crystal & space group & functional & remark & computed band gap Eg [eV] & experiment \\
\hline
Li2GeO3 (lithium metagermanate) & #36 & HSE06 & - & 5.70 & optical gap 6.0 eV \\
Cu16HoBa7O16 & #121 & r2SCANh & 4f levels left out & 0.00 & - \\
Ag3YCl6 & #12 & r2SCAN & - & 2.73 & - \\
OsTh4Se3 & #13 & HSE06 & - & 0.00 & - \\
ordered Hg0.5Zn0.5Se & #160 & r2SCAN & - & 0.23 & - \\
Sc5Sb2Te & Pnma & r2SCAN+rVV10 & - & 0.00 & - \\
Hg3ZnS4 & I-42m & DD-r2SCANH with spin-orbit coupling & - & 1.00 & - \\
C2HCl5 & P21/c & HSE06 & - & 6.18 & - \\
SnPtSe & #198 & DD-r2SCANH with spin-orbit coupling & - & 0.74 & - \\
CrVO4-type vanadium(III) phosphate & #63 & HSE06 & - & 3.18 & - \\
CaSnB2O6 & #148 & HSE06 & - & 5.91 & - \\
Bi2GeO5 & #36 & HSE06 & - & 3.75 & Bi2GeO5 (orthorhombic, Cmc21): optical gap 3.35 eV (powder, nanostructure, from absorption edge near 370 nm, nanosheet microflowers, UV-vis diffuse reflectance) \\
BaCu2SnSe4 & Ama2 & PBEsol & - & 0.47 & band gap 1.8 eV \\
Cs6SeI4 & #167 & HSE06 & - & 2.77 & - \\
ordered Cd0.6Zn0.4Te0.2S0.8 & #44 & DD-r2SCANH with spin-orbit coupling & - & 1.72 & - \\
MnPb7Li8K8F48 & #149 & PBE0 & - & 6.48 & - \\